Calculated properties

Within RPBE, the (100) face of vanadium dioxide(R) (4.5-Å-thick slab) is found to have a vacuum work function of 5.2 eV. In experiments on VO2 (P21/c), the work function is 4.81 eV. Within rev-vdW-DF2, δ′-niobium nitride(10-10) in #194 (5.2-Å-thick slab) is found to have a vacuum work function of 3.8 eV. When NbN (phase not stated) is measured, the work function is 3.92 eV. Within PBE+D3(BJ), the (100) surface of CaZn2Ge2 in P4/nmm (4.2 Å film) is found to have a vacuum work function of 4.0 eV. Within DFT-r2SCAN, Al5Ni2(11-20) in #166 (7.1-Å-thick slab) is found to have a vacuum work function of 4.3 eV. An atomically thin sheet of SSeTi in #186 (thickness of 3 layers) was studied in PBE+D3(BJ) (remark: doubtful), where its vacuum work function equals 5.5 eV. Within DFT-PBE, Al2CoCu(110) in #123 (4.0-Å-thick slab) is found to have a vacuum work function of 4.7 eV. Within DFT-PBE, a (010) thin film of NiZr (~15 Å thick) is found to have a vacuum work function of 3.6 eV. Within DFT (LDA), AgCuHf4(100) in #12 (5.7-Å-thick slab) is found to have a vacuum work function of 3.5 eV. Within DFT (LDA), the (110) face of aluminum antimonide (AlSb) in #216 (6.6-Å-thick slab) is found to have a vacuum work function of 5.1 eV. Experimentally, it has a work function of 4.86 eV ((110) face). NiRu(11-20) in #166 (3.9-Å-thick slab) was studied in WC, where its vacuum work function equals 4.2 eV. Within PBE+D3(BJ), an atomically thin sheet of Td-tungsten diselenide in #31 (thickness of 2 layers) is found to have a vacuum work function of 4.9 eV. When WSe2 (P63/mmc) is measured, the work function is 3.95 eV (monolayer, film, UPS). Within DFT-PBEsol, HfPdSi(010) in #62 (7.8-Å-thick slab) is found to have a vacuum work function of 4.2 eV. An atomically thin sheet of S2Se2TaW in #6 (1L) was studied in DFT-PBEsol (remark: doubtful), where its vacuum work function equals 5.5 eV. ε-Au3In(100) (4.7-Å-thick slab) was studied in DFT-PBE, where its vacuum work function equals 4.7 eV. Within DFT-PBEsol, a (10-10) thin film of ordered Ta0.5Nb0.5C (roughly 8 Å in thickness, outermost C sites occupied by Si) is found to have a vacuum work function of 5.0 eV. Within WC, a (110) thin film of titanium dioxide (TiO2) (roughly 13 Å in thickness, outermost O sites occupied by Se) is found to have a vacuum work function of 5.4 eV. Within DFT-PBEsol, N on the O site in a sheet of yttrium oxyiodide (YOI) (1 of 8 replaced) is found to have a vacuum work function of 6.2 eV. Sn on the Mo site (next to 2 Mo, 2 S, 3 Se and 1 Te) in a sheet of Mo2SSe2Te (1 of 12 replaced) was studied in optB88-vdW (remark: doubtful), where its vacuum work function equals 5.1 eV. Within DFT-PBE, a (10-10) thin film of AuCuSb2 (~11 Å thick) is found to have a vacuum work function of 4.3 eV. A (001) thin film of silver (Ag) (~10 Å thick) was studied in WC, where its vacuum work function equals 4.3 eV. ordered Hf0.5Ti0.5C(10-10) in #166 (4.6-Å-thick slab) was studied in DFT-PBEsol, where its vacuum work function equals 3.7 eV. Within DFT-PBE, a neutral missing Cd atom in a sheet of cadmium fluoride (CdF2) (36-atom host supercell) is found to have a vacuum work function of 8.9 eV. Within r2SCAN+D3(BJ)-ATM, corundum vanadium sesquioxide(0001) in #167 (4.7-Å-thick slab) is found to have a vacuum work function of 3.3 eV. Experimentally, V2O3 (R-3c) has a work function of 4.9 eV (average for clean surface). An atomically thin sheet of ordered W0.5Mo0.5O3 in #38 (thickness of 2 layers) was studied in rev-vdW-DF2 (remark: doubtful), where its vacuum work function equals 8.1 eV. CuIn4(110) in #68 (8.2-Å-thick slab) was studied in r2SCAN+rVV10, where its vacuum work function equals 4.0 eV. Within DFT-PBE, the (010) surface of GaAl in Cm (8.9 Å film) is found to have a vacuum work function of 3.9 eV. An atomically thin sheet of niobium disulfide (NbS2) was studied in DFT-PBEsol, where its vacuum work function equals 6.1 eV. Within DFT-PBE, the (110) face of chromium (Cr) in #229 (22.1-Å-thick slab) (remark: doubtful) is found to have a vacuum work function of 4.8 eV. Measurements on Cr (bcc, Im-3m) find a work function of 4.6 eV. Within DFT-PBE, the (10-10) surface of WMo2 in P-3m1 (11.5 Å film) is found to have a vacuum work function of 4.0 eV. A sheet of CdSnGe2Te2 in R3m (1 layer) was studied in DFT (LDA) (remark: doubtful), where its vacuum work function equals 5.7 eV. The (100) surface of RhAuPb4 in I422 (13.9 Å film) was studied in DFT-PBE, where its vacuum work function equals 3.7 eV. AsSiTa(100) in #129 (8.8-Å-thick slab) was studied in DFT (LDA), where its vacuum work function equals 4.8 eV.